Simulation summary

Within rigid-ion Morse (force field), t-ZrO₂ (remark: doubtful; without LO-TO splitting) is found to have a highest zone-center phonon of 913 cm⁻¹. As measured, it has a highest zone-centre phonon of 648 cm⁻¹ (tetragonal, powder, Raman spectroscopy).
WSiC₂ (I-42d) was studied in PBE (remark: doubtful: it includes the strain energy of another functional's geometry), where its formation energy equals 0.4 eV per atom.
Within PET-OMAD-S+D3(BJ) (machine-learned potential), ordered GaTe₀.₂₅Se₀.₇₅ (P3m1) (under uniaxial strain of -2.25% in the [1-100] direction) is found to have an energy relative to the unstrained cell of 3.018 meV/atom and a uniaxial stress, positive in tension of -1.845 GPa.
CuAlW₂O₈ (C2/c) was studied in r2SCAN (remark: doubtful: it includes the strain energy of another functional's geometry), where its formation energy equals -2.3 eV per atom.
PtPdTe₄ (P2₁/c) (under uniaxial strain of +1.2% in the [001] direction) was studied in PBEsol, where its volume equals 24 Å³ per atom.
Within GW (G0W0@PBE), InGaP2 (P-4m2) is found to have a theoretical smallest direct gap of 1.377 eV. In the lab, InGaP2 (alloy, F-43m) shows a band gap of 1.9 eV (295 K).
Within PBEsol, IrV₂NbO₈ (Cmmm) is found to have a volume of 10 Å³ per atom.
Within PBEsol, Zr₂TiN₃ (P-3m1) is found to have a density of states within about 0.2 eV of the Fermi level of 0.339 states/eV per atom, a shear modulus (Hill average) of 168.5 GPa, a Young's modulus (Hill average) of 419.3 GPa, an elastic constant C11 of 481.4 GPa, an elastic constant C12 of 144.8 GPa and an elastic constant C13 of 188.4 GPa.
Te-I ((0001) in-plane biaxial strain of -2.25%) was studied in r2SCAN+rVV10 (remark: doubtful: so small a gap may close between the k-points), where its theoretical band gap equals 0.1 eV. Experiment gives unstrained Te (P3121) a band gap of 0.33 eV (0 K, direct).
Within PBEsol, Si₂CGe (Cm) ((010) in-plane biaxial strain of -2.4%) is found to have a longest distance from C to its first shell of neighbours of 2.079 Å and a strain normal to the (010) plane of 2.233 %.
Within PBE, Li2MnCl4 (Fmmm) (+1.5% biaxial strain in the (001) plane) is found to have a volume of 20 Å³ per atom.
Within GLLB-SC, K₂MgHfO₄ (C2/m) (remark: doubtful) is found to have a hole mass (harmonic mean over directions) of 2.934 m_e.
ordered BiIn₀.₅Ga₀.₅O₃ (P-6m2) was studied in PBEsol, where its electron effective mass equals 0.38 electron masses.
ordered Hf₀.₂₅Zr₀.₅Ti₀.₂₅O₂ (Cm) was studied in PBE, where its electron effective mass equals 1.02 electron masses.
Within PBEsol, GaAs (P6₃mc) (constrained to the InAs lattice) (remark: doubtful) is found to have an elastic constant C44 of 25.80 GPa, a Poisson's ratio (Hill average) of 0.015, a longitudinal speed of sound in a polycrystal of 3.684 km/s, a transverse speed of sound in a polycrystal of 2.585 km/s and an elastic Debye temperature of 274.3 K. In experiments on unstrained GaAs (F-43m), the longitudinal speed of sound is 5.24 km/s, the transverse speed of sound is 3.35 km/s (single crystal, 300 K, piezoelectrically active shear mode) and the Debye temperature is 344 K (0 K). In experiments on unstrained GaAs (sphalerite, F-43m), the Poisson's ratio is 0.29.
Ta₂CN (P4/nmm) ((100) in-plane biaxial strain of +3%) was studied in PBE, where its density of states within about 0.2 eV of the Fermi level equals 0.403 states/eV per atom, its energy relative to the unstrained cell equals 32.37 meV/atom and its mean in-plane stress, positive in tension equals 15.01 GPa.